Calculated properties

La3Ti3Al2C2 [Fmmm]; SCAN (remark: doubtful: the cell and its end members may not have kept one structure); energy relative to the composition-weighted average of Ti3AlC and La3AlC in their Pm-3m forms: 269.8 meV per atom
ordered HfZn0.5Cd0.5 [No. 123], using the Hf2ZnIn cell parameters; SCAN; average DOS within approximately ±0.2 eV of the Fermi level: 0.864 states/eV per atom; mean Fermi velocity ⟨vF⟩: 4.061 10⁵ m/s
CdPbN2 [No. 122]; PBEsol; bulk modulus: 109 GPa
Mg3Co2Cu [No. 65]; HSE06; ΔHf: 0.29 eV atom⁻¹
MnCo2Pb3 [Cmmm], on the lattice of MnCo2Sn3; r2SCAN; average nearest-neighbor distance: 2.624 Å; average distance from the Pb site to its 6 nearest neighbors: 2.664 Å
Zr8CuRuRh2 [No. 139]; SOGGA11; ΔHf: -0.43 eV atom⁻¹
Sr2SeH2 [No. 139], [110], [001] shear strain component = +2.25%; optB88-vdW; E_strain: 0.554 meV per atom; shearing stress: 0.391 GPa
CdTl2Cl2 [No. 139]; HSE06; computed band gap Eg: 2.34 eV
ordered LiCaP0.5As0.5 [No. 187]; PBEsol; bulk modulus: 50 GPa
CuZnAs [No. 186]; PBEsol; average DOS within approximately ±0.2 eV of the Fermi level: 0.099 states/eV per atom; G_VRH: 28.47 GPa; E_Hill: 76.51 GPa; C11: 163.6 GPa; C12: 89.11 GPa; C13: 43.20 GPa
Ag2SrI4 [No. 12]; PET-OMat-S+D3(BJ) (machine-learned potential) (remark: without LO-TO splitting); highest optical phonon frequency at Γ: 135 cm-1
K2NaBi [P63/mmc], -1% biaxial strain in the (0001) plane; r2SCAN-L; cell volume per atom: 38.7 Å³ per atom
CaY2InC [No. 123]; LDA; computed band gap Eg: 0.00 eV
GaBr2I [No. 194]; HISS; computed band gap Eg: 2.12 eV
Cu3N [Pm-3m], +1.6% biaxial strain in the (110) plane; HSE06; computed band gap Eg: 0.93 eV; vs expt.: unstrained Cu3N (Pm-3m): band gap = 1.75 eV
scheelite-type calcium molybdate [No. 88], uniaxial [001] strain of -1%; r2SCAN (remark: without LO-TO splitting); highest optical phonon frequency at Γ: 895 cm-1; vs expt.: unstrained CaMoO4 (I41/a): highest zone-centre phonon = 877 cm⁻¹ (Raman spectroscopy)
ScRhZn2Cd2 [No. 44]; PBEsol; cell volume per atom: 16.5 Å³ per atom
CeNiO3 [R-3c]; r2SCAN (remark: doubtful); G_VRH: 49.55 GPa; E_Hill: 134.7 GPa; C11: 240.9 GPa; C12: 178.9 GPa; C13: 103.7 GPa; C33: 208.9 GPa
CaSnSeO6 [No. 149]; WC; computed band gap Eg: 2.41 eV
ordered In0.6Ga0.4P0.8Sb0.2 [No. 8], [100], [010] shear strain component = +0.75%; HSE06; computed minimum vertical band gap: 1.177 eV; E_strain: 0.134 meV per atom; shearing stress: 0.228 GPa
Sc4RhIn [P4/mmm], on the lattice of Hf4RhIn; PBEsol; computed band gap Eg: 0.00 eV
ordered Y2S2Te0.5Se0.5 [No. 12]; r2SCAN+D3(BJ); cell volume per atom: 28.5 Å³ per atom
ordered K2NaP0.5Sb0.5 [No. 187]; PBEsol; cell volume per atom: 33.3 Å³ per atom
ordered WSi0.25Ge1.75 [No. 44]; r2SCAN; mean Ge–neighbor distance (10 nearest neighbors): 2.713 Å
MgCd2ZnS4 [Pm]; HSE06; computed minimum vertical band gap: 2.826 eV
ScCu2YO4 [P-3m1]; PET-OMat-S (machine-learned potential); lowest q = 0 optical phonon frequency ν_opt (minus sign if imaginary): 57.88 cm-1
Li2ZnGeSe4 [No. 121]; HSE06; computed band gap Eg: 2.29 eV; vs expt.: Li2ZnGeSe4 (monoclinic, Pc): band gap = 1.86 eV
Cu2HgSnS2Se2 [No. 42]; MACE-MPA-0 (machine-learned potential); G_VRH: 17.94 GPa; E_Hill: 48.44 GPa; VRH Poisson's ratio: 0.350; aggregate compressional wave velocity VP: 3.644 km/s; S-wave velocity of the polycrystalline material: 1.750 km/s; Debye temperature derived from elastic moduli: 204.0 K
Hf2Ru [No. 123], using the Ta2Ru cell parameters; PBEsol; lowest q = 0 optical phonon frequency ν_opt (minus sign if imaginary): 74.76 cm-1
In2Al3Sb5 [I-4m2]; HSE06; computed minimum vertical band gap: 1.359 eV
η-Ti3N2, pressurized to 15 GPa; mBEEF; cell volume per atom: 10.4 Å³ per atom
BeAg2PbSe4 [I-4]; PET-OMat-S (machine-learned potential) (remark: without LO-TO splitting); highest optical phonon frequency at Γ: 444 cm-1